Computed values

We ran B3LYP on ZrSeS (space group P3m1) (after r2SCAN+rVV10 structural relaxation) (remark: it relaxed far from the starting structure) and found that its calculated energy band gap is 1.73 eV. When ZrSeS (alloy, P-3m1) is measured, the band gap is 1.32 eV (optical absorption).
We ran QSGW with the vertex on monoclinic NaSbS2 (space group C2/c) (on the r2SCAN structure) and found that its calculated energy band gap is 2.07 eV. In the lab, it shows a band gap of 1.73 eV (monoclinic, powder, 300 K, UV-Vis diffuse reflectance).
We ran HSEsol on orthopyroxene-type manganese metagermanate and found that its calculated energy band gap is 2.64 eV.
We ran vdW-DF-cx on KBH₄ (potassium borohydride) (space group P4₂/nmc) and found that its calculated energy band gap is 6.11 eV.